Within r2SCAN, Tm2Cu2O5 (Pna21) is found to have a cell volume per atom of 12.5 Å^3/atom. Experimentally, it has a volume of 12.75 Å³/atom (diffraction).

Within r2SCAN, Ca2MgPd3Sn4 (P-4m2) is found to have a cell volume per atom of 22.9 Å^3/atom.

Within r²SCAN+U+rVV10, Cs2AgCuBr4Cl2 (I4/mmm) is found to have a cell volume per atom of 29.2 Å^3/atom.

Within r2SCAN, YV6Sn4Ge2 (P6/mmm) is found to have a cell volume per atom of 17.6 Å^3/atom.

Ni₃IrGa₄ (No. 139) was studied in r2SCAN, where its cell volume per atom equals 12.5 Å^3/atom.

Within r2SCAN, Li₃Cd₂RuO₆ (No. 12) is found to have a cell volume per atom of 10.9 Å^3/atom.

Within r2SCAN, Y₅Ge₂B₈ (No. 127) is found to have a cell volume per atom of 14.3 Å^3/atom.

Rh2FeIn (P4/mmm) was studied in r2SCAN, where its cell volume per atom equals 14.9 Å^3/atom.

Mn5Pd15B (P4/mmm) was studied in r2SCAN, where its cell volume per atom equals 14.7 Å^3/atom.

Within r²SCAN+rVV10, Tl₄US₄ (No. 12) is found to have a cell volume per atom of 27.8 Å^3/atom.

Within r2SCAN, PdAg₃ (No. 221) is found to have a cell volume per atom of 16.6 Å^3/atom.

Within r²SCAN+U, Na3NiIn2O6 (C2/m) is found to have a cell volume per atom of 11.6 Å^3/atom.